* ordered LiTa0.5Nb0.5O3 in P4/mmm: GGA-PBEsol (remark: doubtful) hole mass (harmonic mean over directions) 1.701 m_e
* diamond-cubic Ge in Fd-3m: LDA Poisson's ratio (Hill average) 0.197, Vickers hardness (empirical estimate) 8.339 GPa, longitudinal speed of sound in a polycrystal 5.150 km/s, transverse speed of sound in a polycrystal 3.163 km/s, elastic Debye temperature 371.8 K [experiment: Poisson's ratio = 0.27 (diamond, 300 K), Knoop hardness = 7.65 GPa, longitudinal speed of sound = 5400 m/s (low frequency), transverse speed of sound = 3.2 km/s (cubic), Debye temperature = 373 K (compiled low-temperature limit)]
* C14 TiMn2: MACE-MPA-0 (machine-learned potential) formation energy -0.34 eV/atom [experiment: formation enthalpy = -86.75 kJ/mol (298 K, drop calorimetry)]
* magnesium germanium nitride in I-42d: GGA-PBEsol lowest optical phonon at the zone centre (negative if imaginary) 249.4 cm⁻¹, mean electronic relative permittivity 5.098, long-wavelength refractive index (mean over directions) 2.258, birefringence (extraordinary less ordinary index) 0.091
* ordered Ge0.1Si0.9 in I-4, under biaxial strain of -2.4% in the (001) plane: GGA-PBEsol energy relative to the unstrained cell 12.57 meV/atom, mean in-plane stress, positive in tension -4.283 GPa
* Si5C3Ge2 in Imm2: GGA-PBE volume 15.0 Å³/atom
* GaBNP in P-6m2, under biaxial strain of -1% in the (0001) plane: LDA electron effective mass 0.19 m_e
* ordered In0.5Ga0.5As in P3m1, under biaxial strain of -1.6% in the (0001) plane: r²SCAN energy relative to the unstrained cell 5.898 meV/atom, mean in-plane stress, positive in tension -2.372 GPa
* GaAl3AsSb3 in Cm, +1% biaxial strain in the (100) plane: HSE06@PBE computed band gap 0.94 eV
* LuCu2InO4 in P-3m1: MACE-MPA-0 (machine-learned potential) (remark: without LO-TO splitting) highest zone-center phonon 672 cm-1
* cadmium indium selenide in P-42m, under biaxial strain of +0.5% in the (001) plane: mBJ (remark: doubtful) hole mass (harmonic mean over directions) 0.569 m_e
* ordered CdSn0.5Ge0.5O3 in R3, lattice parameters set to Zn2SnGeO6 values: GGA-PBEsol hole mass (harmonic mean over directions) 1.595 m_e
* In4PAs3 in Amm2: GGA-PBEsol density 5.399 g/cm³, mean distance to the nearest neighbour 2.594 Å, lattice constant a 4.270 Å, lattice constant b 8.542 Å, lattice constant c 12.06 Å, mean distance from the In site to its 4 nearest neighbours 2.614 Å
* MnFe6Pt in P4/mmm: GGA-PBEsol volume 11.7 Å³/atom
* YSc3InN5 in Imm2, at 10 GPa: GGA-PBE volume 11.9 Å³/atom
* rutile germania in P4_2/mnm, starting from orthorhombic Pnnm: PBE+D3 energy relative to the rutile structure 0.000 meV/atom
* TiCuNi2 in R3m: GGA-PBEsol formation energy 0.03 eV/atom
* Na2Pb6BiSbO12 in R-3: GGA-PBE density 8.415 g/cm³, mean distance to the nearest neighbour 2.200 Å, lattice constant a 10.26 Å, lattice constant c 11.77 Å, mean distance from the Pb site to its 8 nearest neighbours 2.810 Å
* Ni3Sb in Pm-3m: SevenNet-l3i5 (machine-learned potential) volume 12.9 Å³/atom [experiment: Ni3Sb (Pmmn): volume = 13.02 Å³/atom (diffraction)]
* Ti2Mn3O8 in Cmce: PBE+U magnetic moment 0.23 μB/atom
* SiGe in Cm: LDA computed band gap 0.44 eV [experiment: Si0.5Ge0.5 (alloy, amorphous): optical gap = 1.43 eV (film, hydrogenated a-Si,Ge:H, about 50 at.% Ge, magnetron sputtered, Tauc plot)]
* MgZnO2 in P3m1, +1.6% uniaxial strain along [0001]: GGA-PBE volume 12.4 Å³/atom
* ordered PdGe0.375Si0.625 in Cm: PET-OMat-S (machine-learned potential) (remark: without LO-TO splitting) highest zone-center phonon 347 cm-1
* CaIn2Si2 in P4mm: LDA (remark: doubtful: the k-mesh, or the interpolation on it, may be too coarse) density of states within about 0.2 eV of the Fermi level 0.168 states/eV per atom
* BaPbTi2O6 in Pmm2: RPBE computed band gap 2.10 eV
* SnWO5 in Pmc21: r²SCAN static dielectric constant 8.1
* Mg3B5C in Amm2, under biaxial strain of +1.2% in the (010) plane: GGA-PBE density of states within about 0.2 eV of the Fermi level 0.157 states/eV per atom, energy relative to the unstrained cell 2.933 meV/atom, mean in-plane stress, positive in tension 4.547 GPa
* FeAl2B6 in R-3m: optB88-vdW (remark: doubtful: it includes the strain energy of another functional's geometry) formation energy -0.08 eV/atom
* TaSbS5 in I4mm: GGA-PBE (remark: doubtful: it includes the strain energy of another functional's geometry) formation energy -0.19 eV/atom
* PbSi11 in P3m1: GFN1-xTB (tight binding) lowest optical phonon at the zone centre (negative if imaginary) 29.90 cm⁻¹
* GaBAsSb in P3m1: PET-OMAD-S (machine-learned potential) (remark: doubtful: the cell is unstable against strain in DFT) elastic constant C11 130.7 GPa, elastic constant C12 42.87 GPa, elastic constant C13 38.61 GPa, elastic constant C33 87.17 GPa, elastic constant C44 -10.46 GPa
* ordered NaTa0.5Nb0.5O3 in P4/mmm: GGA-PBE bulk modulus 188 GPa